First-principles data

Compound  Space group  Method  Remark  Theoretical band gap [eV]  observed
Ti2Au3N  P-3m1  r²SCAN  -  0.00  -
orthorhombic Cs3Mg2ZnSb3  Pmmn  HSE06+D3  -  0.80  -
chalcopyrite CdSiAs2  -  an optimally tuned hybrid with spin-orbit coupling  -  1.72  band gap 1.51 eV (chalcopyrite)
rhombohedral Lu2S3  R-3m  G0W0 with spin-orbit coupling  -  3.65  Lu2S3 (R-3c): band gap 3.2 eV
monoclinic TlSbO4  C2/c  r²SCAN  -  0.86  -
A-type La2O3  -  r²SCAN+rVV10  -  4.17  band gap 5.4 eV (single crystal, optical absorption edge)
tetragonal Y2Zn2S5  P-4m2  HSE06  -  1.55  -
orthorhombic CaPtO3  Cmcm  HSE06  -  3.09  -
triclinic Ag15MgCd8AlGe7Se32  P1  HSEsol  -  0.90  -
CsCa23Zr3TaO32  Fmm2  r²SCAN0  -  6.31  -
ScSF  P42/mmc  DD-r²SCANH  -  3.14  -
monoclinic HfTi2O6  C2/m  HSE06  -  4.04  -
orthorhombic Mg5Zn4O9  Cmc21  r²SCAN  -  2.66  -
cubic BaSi2S5  Fd-3m  HSE06  -  3.71  -
tetragonal HfSiSe  P4/nmm  r²SCAN  -  0.00  -
monoclinic CsTa13GaBi4  P2/m  r²SCAN  -  0.00  -
NiMo2O7  P-1  r²SCAN+U+rVV10  -  2.67  -
monoclinic CdBeTe2  Cc  r²SCAN+rVV10  -  2.27  -
cubic Ru2HfSi  Fm-3m  HSE06  -  0.84  -
CsKSi2  I41/acd  HSE06  -  1.83  -
trigonal Bi2MgO6  P321  HSE06  -  0.54  Bi2MgO6 (P42/mnm): optical gap 1.61 eV (diffuse reflectance)
rhombohedral LiZr3C2O2  R-3m  r²SCAN  -  0.00  -
monoclinic Ni3Ti5GeO15  P21  r²SCAN+U  -  2.57  -
trigonal LiScHf2S6  P-31m  HSE06  -  2.14  -
RbTmZrSe4  P-1  r²SCAN+rVV10  4f levels left out  1.55  -
trigonal HfZr2Fe5Co  P-3m1  r²SCAN  -  0.00  -
tetragonal Zn2Ge3As2Te  P-4m2  HSE06  -  0.23  -
B3 BeTe  -  HSE06  -  2.69  band gap 2.8 eV
rhombohedral Tl2Sr(SeO4)2  R-3m  r²SCAN+rVV10  -  4.06  -
orthorhombic LaBi2Cu3O3S3  Pmmn  r²SCAN  -  1.44  -
Ru2AlGeSi  P4/mmm  r²SCAN  -  0.00  -
rhombohedral PtSb2(PO4)2(P2O7)2  R-3  r²SCAN+rVV10  -  1.35  -